First-principles data

Within HSE06@PBE, 1T-hafnium disulfide (#164) is found to have a theoretical energy band gap of 1.75 eV. In experiments on HfS2 (P-3m1), the band gap is 2.0 eV (indirect).

Within GGA-PBE, HfTiGeSi3 (#5) is found to have a mean atomic volume of 15.7 Å³/atom.

K2InGaSe4 (#121) was studied in MACE-MPA-0 (machine-learned potential), where its bulk elastic modulus equals 18 GPa.

NaBiH6 (#148) ((0001) biaxial strain, ε = -1.5%) was studied in GGA-PBEsol (remark: doubtful), where its DOS within ~0.2 eV of EF equals 0.077 states/eV per atom.

Within r²SCAN, CoTiNi2Ge4 (#6) is found to have a DOS within ~0.2 eV of EF of 0.477 states/eV per atom.

AgSn3 (#221) ([001], [110] shear strain component = +1.5%) was studied in GGA-PBEsol, where its avg. Fermi velocity vF equals 8.279 10⁵ m/s.

Within GGA-PBE, WMoO6 (P21) is found to have a theoretical energy band gap of 1.40 eV.

ScB3O6 (C2) was studied in GGA-PBE (remark: doubtful), where its lattice parameter c equals 6.533 Å.

Cd2SSe (C2/m) (+0.75% biaxial strain in the (100) plane) was studied in GGA-PBE, where its maximum distance from Cd to its first-shell neighbors equals 3.063 Å.

Within GGA-PBEsol, elpasolite dipotassium sodium hexafluoroaluminate ((111) biaxial strain, ε = -2.25%) (remark: without LO-TO splitting) is found to have an ω_max(Γ) of 592 cm⁻¹. In the lab, unstrained K2NaAlF6 (Fm-3m) shows a highest zone-centre phonon of 590 cm⁻¹ (infrared band).

Ge3As4 (#220) (+1.6% equibiaxial strain in (001), other strain components zero) was studied in HSEsol, where its theoretical minimum direct energy gap equals 0.275 eV.

In2AlGaP3As (Pmm2) (at 3 GPa) was studied in HSE06@PBE, where its theoretical energy band gap equals 1.82 eV.

Within PET-OMat-S (machine-learned potential), Ti3SiGe4 (#215) is found to have an enthalpy of formation of 0.42 eV/atom.

Within r²SCAN, MgCdW2O6 (#146) (remark: doubtful: it includes the strain energy of another functional's geometry) is found to have an enthalpy of formation of -1.89 eV/atom.

NaTlZn2F6 (#25) (pressure: 5 GPa) was studied in WC (remark: doubtful), where its hole eff. mass (directional harmonic avg.) equals 1.390 mₑ.

ScGaN2 (#166) was studied in TPSS, where its electron effective mass m* equals 0.49 mₑ.

Eu3Ni4Al4 (#217) was studied in PBE+U, where its mean atomic volume equals 19.4 Å³/atom.

Cs4As3Cl3 (#8) (+2% equibiaxial strain in (001), other strain components zero) was studied in r²SCAN, where its average nearest-neighbor distance ⟨dNN⟩ equals 3.071 Å, its min. Cl–1NN distance equals 3.297 Å and its maximum distance from Cl to its first-shell neighbors equals 3.707 Å.

W3MoSe8 (#25) was studied in PBE+D3(BJ), where its mean atomic volume equals 19.8 Å³/atom.

buetschliite (K2CaC2O6) was studied in mBJ (remark: doubtful), where its hole eff. mass (directional harmonic avg.) equals 3.106 mₑ.

lithium bismuthate (#148) was studied in revTPSS, where its theoretical minimum direct energy gap equals 1.490 eV. As measured, LiBiO3 (Pccn) has an optical gap of 1.7 eV (diffuse reflectance).

Within r²SCAN, Cu2CoAl (#164) (+1.5% axial strain in the [0001] direction) is found to have a total magnetic moment per atom of 0.00 μ_B/atom.

Within TPSS, Au3Ge (#225) is found to have a DOS within ~0.2 eV of EF of 0.194 states/eV per atom and an avg. Fermi velocity vF of 11.39 10⁵ m/s.

TaNbCo4 (R-3m) (+4.5% biaxial strain in the (0001) plane, other dimensions held) was studied in GGA-PBEsol, where its average nearest-neighbor distance ⟨dNN⟩ equals 2.508 Å, its min. Nb–1NN distance equals 2.769 Å and its maximum distance from Nb to its first-shell neighbors equals 2.972 Å.